| Compound | Space group | System | Method | Computed VBM–CBM gap [eV] | expt. |
|---|---|---|---|---|---|
| ZrSiO4 | Cmmm | - | HSE06@PBE | 3.34 | ZrSiO4 (body-centred tetragonal, I41/amd): band gap = 6.5 eV (approximate) |
| Pb$_2$HfTiO$_6$ | P4mm | ε$_{biax}$ = -0.8% in the (001) plane | GGA-PBEsol | 1.71 | - |
| Bi2S3 | - | sheet, +6% uniaxial strain along a shortest lattice vector | HSE06@PBE | 1.28 | - |
| NbAg7 | Im-3m | - | PW91 | 0.00 | - |
| alpha-AlF$_3$ | - | ε$_{biax}$ = +1% in the (0001) plane | HSE06@PBE | 10.09 | unstrained AlF3 (R-3c): band gap = 11.0 eV (approximate value) |
| WMoS3Se | P3m1 | - | HSE06@PBE | 1.20 | - |
| MoCrS$_6$ | Fm$\bar{3}$m | - | GGA-PBE | 0.00 | - |
| Hg2CuSn | Fm-3m | - | rev-vdW-DF2 | 0.00 | - |
| LiBS$_2$ | P3m1 | +2% uniaxial deformation along [0001] | HSE06@PBE | 1.68 | - |
| Hg$_2$SnSe$_2$Te | Imm2 | - | WC | 0.00 | - |
| PbSnI6 | - | sheet, +1.2% biaxial strain in its plane | DFT-LDA | 0.88 | - |
| GeSi5C6 | P3m1 | - | HSE06@PBE | 2.68 | - |
| YTaO4 | P21/c | - | HSE | 4.22 | YTaO4 (phase not stated): optical gap = 5.0 eV (luminescence excitation spectrum) |
| LaTeCl | P4/nmm | -1.2% uniaxial deformation along [110] | GGA-PBEsol | 0.42 | - |
| YSc$_2$In$_3$N$_6$ | C2/m | -0.8% uniaxial deformation along [010] | WC | 0.26 | - |
| SnI$_2$ | Pnma | - | rev-vdW-DF2 | 1.78 | SnI2 (C2/m): band gap = 2.4 eV |
| TaWMoN$_3$ | Amm2 | - | r²SCAN | 0.00 | - |
| ordered AgCl$_{0.8}$Br$_{0.2}$ | I4/mmm | - | PBEsol0 | 2.46 | - |
| SnGa$_4$Se$_7$ | Pc | uniaxial strain ∥ [001]: +1%, transverse dimensions constant | HSE06@PBE | 2.45 | unstrained SnGa4Se7 (monoclinic, Pc): band gap = 2.55 eV (single crystal) |
| YIr$_5$ | P6/mmm | - | WC | 0.00 | - |
| SnO$_2$ | P3$_1$21 | - | GGA-PBE | 1.80 | SnO2 (phase not stated): band gap = 3.5 eV (approximate value, undoped n-type) |
| Ag$_3$PO$_3$ | R3c | constrained to the Ag$_3$AsO$_3$ lattice | HSE06@PBE | 1.96 | - |
| InGaAlP$_3$ | Cm | at a pressure of 4 GPa | GGA-PBE | 1.51 | - |
| Al$_3$AsSb$_2$ | Imm2 | ε$_{biax}$ = +1.6% in the (001) plane | HSE06@PBE | 1.55 | - |
| CsRbHfF$_6$ | P3m1 | - | HSE06@PBE | 9.22 | - |
| rock-salt PbTe | Fm-3m | -0.5% biaxial strain in the (110) plane | PBE0@PBE | 1.61 | unstrained PbTe (rock salt, Fm-3m): band gap = 0.19 eV (4 K, earlier experiment) |
| TiN | P$\bar{6}$m2 | - | r²SCAN | 0.00 | TiN (phase not stated): band gap = 0 eV (metallic, no gap) |
| InGaSSe | - | 2D slab, both in-plane lattice constants changed by +1% | PBE0@PBE | 2.95 | - |
| BaSrTi$_2$O$_6$ | Amm2 | (001) in-plane biaxial strain of +2.4%, no out-of-plane cell relaxation | r²SCAN | 2.57 | BaSrTi2O6 (alloy, Pm-3m): band gap = 3.46 eV (film, optical absorption edge) |
| S | P3$_1$21 | - | GW (G0W0@PBE) | 2.90 | S (Fddd): band gap = 2.65 eV (298 K) |
| InAl5N6 | P31m | - | HSE06@PBE | 4.17 | - |
| Si5Ge3 | P-43m | at 1 GPa | GW (G0W0@PBE) | 0.89 | - |